When the (11-20) wurtzite boron phosphide surface (4.7 Å film) is calculated with RPBE, the ionization potential (IP) is 5.7 eV. When Sb substituting for Ru in RuO2 (space group I41/amd) (25% Sb) is calculated with GGA-PBEsol, the electronic density of states near the Fermi level (within about 0.4 eV) is 0.591 states/eV per atom. We ran GGA-PBE on BaSrHfTiO6 (space group F-43m) and found that its static relative permittivity is 135. We ran PET-OMat-S (machine-learned potential) on orthorhombic ordered Ge0.5Si0.5O2 (space group Cmmm) and found that its average volume per atom is 9 Å³/atom. When PdPtS2 (space group I4122) is calculated with vdW-DF2, the G_VRH is 22.06 GPa, the E_Hill is 60.89 GPa, the maximum zone-centre phonon frequency ω_max of the modelled cell is 382.9 1/cm and the Voigt-Reuss-Hill Poisson ratio ν_VRH is 0.380. We ran GGA-PBE on tetragonal Al2AsPO8 (space group I-4) and found that its mass density is 2.416 g/cc, its mean nearest-neighbor separation is 1.650 angstrom, its cell parameter a is 7.240 angstrom, its lattice constant c is 15.10 angstrom, its mean interatomic distance between arsenic and its 4 nearest neighbouring atoms is 1.714 angstrom and its mean interatomic distance between phosphorus and its 4 nearest neighbouring atoms is 1.544 angstrom. When a (10-10) thin film of Nb2C (niobium subcarbide) (about 11 Å thick, with W for the outermost Nb) is calculated with GGA-PBE, the vacuum work function is 4.1 eV. We ran GGA-PBE on a sheet of WTe2 (under -0.75% of biaxial strain in its plane) and found that its electron affinity is 3.4 eV. When the (11-20) surface of WC-type TaC (space group P-6m2) (10.7 Å film) is calculated with GGA-PBE, the specific surface energy is 2.5 J/m^2. In experiments on TaC (phase not stated), the mean surface energy is 1.29 J/m² (1373 K). We ran PBE+D3(BJ) on vanadium substituting for W (next to 3 S and 3 Se) in trigonal Nb2W2S5Se3 (space group P3m1) (25% V) (remark: doubtful) and found that its total spin magnetic moment of the cell is 0.916 Bohr magnetons. When the (010) surface of NiSi (space group Pmmn) (11.4 Å film) is calculated with vdW-DF-cx, the vacuum work function is 4.8 eV. In experiments on NiSi (Pnma), the work function is 4.84 eV (approximate value). When hexagonal CoCu (space group P-6m2) is calculated with GGA-PBEsol, the C11 is 339.4 GPa, the C12 is 187.3 GPa, the C13 is 109.5 GPa, the C33 is 346.5 GPa and the C44 is 54.67 GPa. We ran DFT-LDA on monoclinic In4AlSb2As3 (space group C2) (remark: doubtful: it includes the strain energy of another functional's geometry) and found that its enthalpy of mixing ΔH_mix from the I-4 end members In4AlSb5 and In4AlAs5 is 12.98 meV per atom. We ran r²SCAN+rVV10 on the point defect O(N) (site 6 of 6) in trigonal Hf2ZrTa3N6 (space group P3m1) (1 in 24) and found that its ΔE_sub is -0.8 eV. When the (111) Cu3Au-type LiAu3 surface (4.6 Å film) is calculated with GGA-PBE, the vacuum work function is 4.8 eV. We ran HSE06@PBE on the (11-20) trigonal Ga2AlP3 surface (space group P3m1) (7.8 Å film) and found that its ionization potential (IP) is 6.0 eV. We ran GGA-PBE on the point defect C(Si)× (site 1 of 2) in trigonal WSiC2 (space group P3m1) (32-atom cell) and found that its avg. 1NN radial relaxation around the defect (+ outward, − inward) is -0.217 angstrom and its max. displacement of host atoms is 0.350 angstrom. When a (010)-oriented surface of orthorhombic ScGe (scandium monogermanide) (space group Cmcm) (10.0 Å film) is calculated with GGA-PBEsol, the specific surface energy is 1.1 J/m^2. When the point defect V(S)× in tungstenite (tungsten disulphide) (space group P63/mmc) (24-atom cell) is calculated with HSE06@PBE, the calculated widest gap in the density of states around EF is 0.943 eV and the calculated energy gap between occupied and unoccupied states is 0.943 eV. Experiment gives undoped WS2 (P63/mmc) a band gap of 1.4 eV (bulk, indirect). When the (001) orthorhombic lithium magnesium nitride surface (12.5 Å film) is calculated with HSE06@PBE, the calculated smallest direct gap is 1.542 eV. In experiments on bulk LiMgN (alloy, Fm-3m), the band gap is 3.2 eV (photoacoustic spectroscopy). We ran r²SCAN on the point defect Cl(S) (site 1 of 2) in monoclinic Cd3SSe2 (space group Cm) (1 in 6) and found that its cell parameter a is 15.90 angstrom, its lattice constant b is 4.309 angstrom, its lattice constant c is 10.24 angstrom, its mean dopant–neighbour distance over the 4 closest atoms is 2.815 angstrom and its relative change in mean atomic volume is 1.915 %. When the point defect Cl(Te) (next to 3 In and 3 Sb) in a sheet of InSbTe3 (1 in 12) is calculated with PET-OMAD-S (machine-learned potential), the ΔE_sub is -1.0 eV. When orthorhombic Ag (elemental silver) (space group Cmcm) is calculated with PET-OMat-S (machine-learned potential), the average volume per atom is 18 Å³/atom. Experiment gives Ag (Fm-3m) a volume of 16.87 Å³/atom (diffraction). When the (100) orthorhombic ordered Ga0.5Al0.5N surface (space group Pmn21) (4.8 Å film) is calculated with revPBE+D3(BJ), the electron affinity is 3.7 eV. When the point defect V(S)× (site 4 of 4) in orthorhombic NbMo3S8 (space group Pmm2) (24-atom cell, from the pure elements) is calculated with PBE+D3(BJ), the ΔEf is 3.5 eV. When rhombohedral BaPb3 (space group R-3m) is calculated with MS2, the electronic density of states near the Fermi level (within about 0.4 eV) is 0.503 states/eV per atom. We ran GGA-PBE on the (11-20) surface of Co2PBr (space group P-6m2) (4.9 Å film) and found that its electron affinity is 5.2 eV. When the (0001) hexagonal Ga3NO3 surface (space group P63/m) (6.2 Å film) is calculated with GGA-PBEsol, the electron affinity is 4.7 eV. When a (110)-oriented surface of GaAs (gallium(III) arsenide) (6.1 Å film) is calculated with GGA-PBE, the calculated Eg is 0.4 eV. Measurements on bulk GaAs (sphalerite, F-43m) find a band gap of 1.43 eV (at Γ). When a (10-10)-oriented surface of hexagonal ZrN (zirconium mononitride) (space group P63/mmc) (5.5 Å film) is calculated with GGA-PBEsol, the specific surface energy is 2.3 J/m^2. We ran SevenNet-0 (machine-learned potential) on trigonal ordered Si0.75Ge0.25O2 (space group P3m1) (remark: doubtful: the cell and its end members may not have kept one structure) and found that its enthalpy of mixing ΔH_mix from the P63/mmc end members SiO2 and GeO2 is 9.253 meV per atom. When a (110)-oriented surface of orthorhombic CrB4 (chromium tetraboride) (space group Immm) (9.7 Å film) is calculated with WC (remark: doubtful: it includes the strain energy of another functional's geometry), the specific surface energy is 2.6 J/m^2.